Simulation summary

orthorhombic ordered TiGe0.5Si1.5 (C222, orthorhombic) by PBEsol => D(E) averaged from about 0.4 eV below to about 0.4 eV above E_F 0.355 states/eV per atom
orthorhombic NbVO5 (Pmc2_1, orthorhombic) by PBE => enthalpy of formation -2.45 eV per atom
monoclinic LuGaO3 (C2/m, monoclinic), (001) slab, t_film = 6.0 Å by HSE06 => electron affinity χ 3.80 eV
orthorhombic NiFe (Fmmm, orthorhombic), neutral Ni-on-Fe antisite defect (NiFe) (next to 6 Fe and 6 Ni), 32-atom supercell, Ni-rich conditions by PET-OMat-S (machine-learned potential) => E_f -0.27 eV
tetragonal CaTiO3 (I4/mcm) by PBEsol => volume 11.1 Å3/atom; vs measured: volume = 11.76 Å³/atom (298 K, diffraction)
trigonal ordered Hf0.5Zr0.5N (P-3m1, trigonal) by SevenNet-0 (machine-learned potential) => arithmetic mean of the Voigt and Reuss shear moduli 96.38 GPa, isotropic Young's modulus in the Voigt–Reuss–Hill (VRH) scheme 258.4 GPa, C11 393.1 GPa, C12 198.4 GPa, C13 221.0 GPa, C33 361.9 GPa
rhombohedral ordered CdSe0.2Te0.8 (R3m, rhombohedral), (010) slab, t_film = 9.3 Å by r2SCAN => electron affinity χ 3.93 eV
HfTiS2Se2 (P2/m), sheet, 2 layers by r2SCAN+D3(BJ) => electron affinity χ 5.65 eV
CuAu-ordered Ga0.5Al0.5As (P-4m2, tetragonal) by LDA => maximum zone-centre vibrational frequency of the computational cell 373.9 1/cm
hexagonal La3Sc (P6_3/mmc, hexagonal) by LDA => D(E) averaged from about 0.2 eV below to about 0.2 eV above E_F 1.445 states/eV per atom
orthorhombic WTeMoO9 (Amm2, orthorhombic) by PBE (remark: doubtful: the cell and its end members may not have kept one structure) => formation energy referenced to the Cmmm phases of W2MoO9 and Te2MoO9 -18.82 meV per atom
Ni2CuAl (Pmm2), (110) surface, 4.2 Å film by PBEsol => E_surf 1.69 J/m^2
tetragonal PtNiGe (I-4m2, tetragonal) by PBE => unit-cell edge length a 3.869 Å, lattice constant c 6.206 Å, density 11.67 g/cm³, mean nearest-neighbour distance 2.480 Å, shortest interatomic contact 2.480 Å
orthorhombic ordered W0.5Mo0.5 (Imma, orthorhombic), (010) slab, t_film = 8.9 Å by PBEsol => work function φ 4.86 eV
TiTaRu4Al2 (R-3m), (11-20) surface, 6.4 Å film by PBEsol => D(E) averaged from about 0.2 eV below to about 0.2 eV above E_F 0.656 states/eV per atom
RuCo3Al4 (P4/mmm), (110) surface, 10.1 Å film by PBE (remark: doubtful: it includes the strain energy of another functional's geometry) => E_surf 2.17 J/m^2
cubic potassium thioantimonate (K3SbS4) (I-43m, cubic) by SevenNet-l3i5 (machine-learned potential) => enthalpy of formation -0.91 eV per atom
hexagonal diamond Si (P63/mmc), (11-20) surface, 5.7 Å film, hydrogen-capped by HSE06 => theoretical lowest direct bandgap 3.112 eV; vs measured: bulk Si (diamond, Fd-3m): smallest direct gap = 3.35 eV (0 K, at zone centre)
NbSeBr (F-43m), (001) surface, 10.3 Å film by LAK => electron affinity χ 4.25 eV
A-type scandium oxide, (0001) slab, t_film = 11.1 Å by PBEsol => VBM depth below vacuum 7.05 eV
trigonal niobium digermanide (NbGe2) (P3_212, trigonal) by vdW-DF-cx => D(E) averaged from about 0.4 eV below to about 0.4 eV above E_F 0.354 states/eV per atom
cubic boron arsenide (F-43m, cubic) by PBE => unit-cell edge length a 4.820 Å; vs measured: a = 4.777 Å (cubic, 298 K)
hexagonal lithium bismuthide (Li3Bi) (P6_3/mmc, hexagonal), (0001) slab, t_film = 8.5 Å by PBE+D3(BJ) => theoretical lowest direct bandgap 0.932 eV
WMo2 (C2/m) by r2SCAN => D(E) averaged from about 0.4 eV below to about 0.4 eV above E_F 0.536 states/eV per atom